{"compound": "CuFePb", "space_group": "P4/nmm, no. 129", "system": "with the lattice vectors of CuFeSb", "method": "rVV10", "magnetic moment per atom [μB per atom]": 0.7}
{"compound": "Zr2Fe2In", "space_group": "P4/mbm, no. 127", "method": "r²SCAN", "magnetic moment per atom [μB per atom]": 0.7}
{"compound": "Co2Ga2S5", "space_group": "P6_3/mmc, no. 194", "system": "with the lattice vectors of Fe2Ga2S5", "method": "HSE", "magnetic moment per atom [μB per atom]": 0.2}
{"compound": "Mo2TiCrN4", "space_group": "Imma, no. 74", "system": "with the lattice vectors of Hf2TiCrN4", "method": "GGA-PBEsol", "magnetic moment per atom [μB per atom]": 0.4}
{"compound": "CoCu", "space_group": "P-3m1, no. 164", "system": "at 10 GPa", "method": "MVS", "magnetic moment per atom [μB per atom]": 0.9}
{"compound": "Mg5MnPt6", "space_group": "Immm, no. 71", "method": "v2-sregTM", "remark": "not the ground state", "magnetic moment per atom [μB per atom]": 0.4}
{"compound": "neodymium tritelluride", "space_group": "Cmcm, no. 63", "method": "rev-vdW-DF2", "magnetic moment per atom [μB per atom]": 0.8}
{"compound": "FePd2Ni", "space_group": "I4/mmm, no. 139", "method": "TM", "magnetic moment per atom [μB per atom]": 1.1}
{"compound": "CaLaFe4Pb4", "space_group": "P4/mmm, no. 123", "method": "MS-PBEl", "magnetic moment per atom [μB per atom]": 1.1}
{"compound": "ScNi6Zn", "space_group": "P-6m2", "method": "OFR2", "magnetic moment per atom [μB per atom]": 0.2}
{"compound": "Fe2Co3", "space_group": "R-3m, no. 166", "method": "MVS", "magnetic moment per atom [μB per atom]": 2.3}
{"compound": "Mn2Ga5", "space_group": "P4/mbm, no. 127", "system": "+1.2% equibiaxial strain in (110)", "method": "HSE", "magnetic moment per atom [μB per atom]": 0.9, "experimental value": "unstrained Mn2Ga5 (P4/mbm): saturation moment per atom = 0.3871 μB (magnetisation measurement)"}
{"compound": "Rb4NiCo2O6", "space_group": "P-1, no. 2", "method": "PBE+U", "magnetic moment per atom [μB per atom]": 0.0}
{"compound": "Mn3Sn2Se2", "space_group": "R-3m", "system": "on the lattice of Mn3Sn2S2", "method": "GGA-PBEsol", "magnetic moment per atom [μB per atom]": 0.7}
{"compound": "SrFeSb2O6", "space_group": "R3, no. 146", "system": "with the lattice vectors of CaFeSb2O6", "method": "LDA+U", "magnetic moment per atom [μB per atom]": 0.4}
{"compound": "barium cuprate", "space_group": "P4/nmm, no. 129", "method": "DFT-LDA", "magnetic moment per atom [μB per atom]": 0.0}